When unstrained AuAgTe4 (P2/c) is measured, the band gap is 0 eV (metallic, no gap). According to DFT-PBEsol, sylvanite (AuAgTe₄) ((100) biaxial strain, ε = -3%) has a calculated band gap of 0.0 eV.
According to DFT (LDA), SnGe₉ in R3m, rhombohedral has an atomic volume of 23 Å^3/atom.
According to PET-OMAD-S (machine-learned potential), LuGaSn in Imma has an atomic volume of 22 Å^3/atom.
At the PET-MAD-S 1.6 (machine-learned potential) level, Cu₁₂AlZnBi₂ in P-6m2, hexagonal shows an atomic volume of 14 Å^3/atom.
According to AM05, Mn₂PtNi₅ in P4/mmm, tetragonal has a formation enthalpy of -0.1 eV per atom.
According to PBE+D3(BJ), BiTeF in P63mc has a CBM effective mass of 0.27 m0.
At the DFT-PBE level, TaNbSe₈ in P422, tetragonal shows a compression modulus of 48 GPa.
At the DFT (LDA) level, Ge3Ga2S6 in R3m shows an atomic volume of 19 Å^3/atom.
At the PET-OMAD-S (machine-learned potential) level, Pb3Si in P-4m2 shows an elastic modulus C44 of 15.01 GPa, a VRH Poisson's ratio of 0.362, a polycrystalline longitudinal elastic wave velocity vl of 2.545 km/s, an isotropic aggregate VS of 1.184 km/s and a θD from elastic constants of 121.0 K.
At the DFT-PBEsol level, Ce₂CdHgO₆ in R32, rhombohedral shows a cell length a of 5.833 Å, a length of lattice vector c of 15.36 Å, a density ρ of 7.587 g/cm³, a nearest-neighbor distance averaged over all atoms of 2.178 Å, a shortest center-to-vertex distance in the O coordination polyhedron of 2.142 Å and a longest O–neighbour distance in the first coordination sphere of 2.252 Å.
In experiments on Ni0.5Pt0.5 (alloy, Fm-3m), the saturation moment per atom is 0.22 μB (average moment per atom). At the DFT-PBEsol level, L10 NiPt in P4/mmm shows a total magnetic moment per atom of 0.5 μB/atom.
According to DFT-PBEsol, YNbO₄ in P2/c, monoclinic has an orientationally averaged effective hole mass (harmonic average) of 1.715 m0, a Hill-averaged shear modulus GH of 69.91 GPa, an E_VRH of 183.2 GPa, a VRH Poisson's ratio of 0.310 and a polycrystalline longitudinal elastic wave velocity vl of 6.700 km/s.
According to DFT-PBE, fluorite-type BaCl₂ has a CBM effective mass of 0.40 m0.
At the PET-OMat-S (machine-learned potential) level, CoNiGeSi in P2₁, monoclinic ((100) biaxial strain, ε = -0.5%) shows an E_strained − E_unstrained of 0.417 meV per atom and a ⟨σ∥⟩ (tension positive) of -1.157 GPa.
According to rVV10, CdNiCl₄ in C2/m, monoclinic has a formation enthalpy of -1.0 eV per atom.
At the rev-vdW-DF2 level, MgSnO₂ in P4mm, tetragonal shows a calculated minimum direct energy gap of 1.774 eV.
According to DFT (r2SCAN), Ce₂BaSnO₆ in R3, rhombohedral has an atomic volume of 17 Å^3/atom.
At the DFT-PBE level, Zr3CN in R3c (+2.4% biaxial strain in the (0001) plane) shows an out-of-plane strain ε⊥ for the (0001) orientation of -1.444 %.
In the lab, SiC (P3m1) shows a = 3.08, c = 47.85 Å (19H). In the lab, SiC (trigonal) shows a density of 3217 kg/m³ (293 K). At the DFT-PBE level, 19H-SiC in P3m1 shows a cell length a of 3.093 Å, a length of lattice vector c of 48.08 Å, a density ρ of 3.175 g/cm³, a nearest-neighbor distance averaged over all atoms of 1.894 Å and a shortest Si nearest-neighbor distance of 1.893 Å.
At the CHGNet 0.3.0 (machine-learned potential) level, a sheet of CdHgBr4 (+3.2% uniaxial strain in its plane, at right angles to a shortest lattice vector) (remark: doubtful: it relaxed to a cell whose proportions differ from the given one's by over 8%) shows an E_strained − E_unstrained of 0.699 meV per atom and an in-plane uniaxial stress (+ tensile, − compressive) of 0.128 N/m.
At the PBE0@PBE level, Mg₂CdZnO₄ in P4/mmm, tetragonal (P4mm chemical order, 57% hetero-pairs) shows a calculated band gap of 2.9 eV.
According to PET-OMAD-S (machine-learned potential), a 2D sheet of Hf₂Se₃S (uniaxially strained by -1.6% along a shortest lattice vector) has an E_strained − E_unstrained of 1.913 meV per atom and an in-plane uniaxial stress (+ tensile, − compressive) of -0.998 N/m.
According to DFT-PBE, TiVMoSi₆ in P2, monoclinic has a formation enthalpy of -0.5 eV per atom.
At the PET-OMAD-S (machine-learned potential) level, SnGeS₃Se in Ima2, orthorhombic ((001) biaxial strain, ε = +3%) shows an atomic volume of 23 Å^3/atom.